compound & space group & theory & result & lab value \\
\hline
Ga3AlP4 & P-43m & HSE06 hybrid DFT & calculated minimum direct band gap 2.31 eV; calculated SOC-corrected band gap 2.27 eV & - \\
4H-PbI$_{2}$ & #186 & HSE06 hybrid DFT & calculated minimum direct band gap 2.94 eV; calculated SOC-corrected band gap 2.05 eV; calculated minimum direct band gap with spin-orbit coupling 2.05 eV & PbI2 (P63mc): band gap 2.54 eV (nanostructure, 6 nm, 4 K, band-edge exciton photoluminescence peak wavelength), band gap 2.49 eV (nanostructure, 27 nm, 4 K, band-edge exciton photoluminescence peak wavelength) \\
Sr$_{2}$EuS$_{3}$ & #164 & HSE06 hybrid DFT & calculated minimum direct band gap 1.40 eV & - \\
Mg9Si5 & R-3c & HSE06 hybrid DFT & calculated minimum direct band gap 0.62 eV; calculated SOC-corrected band gap 0.46 eV & - \\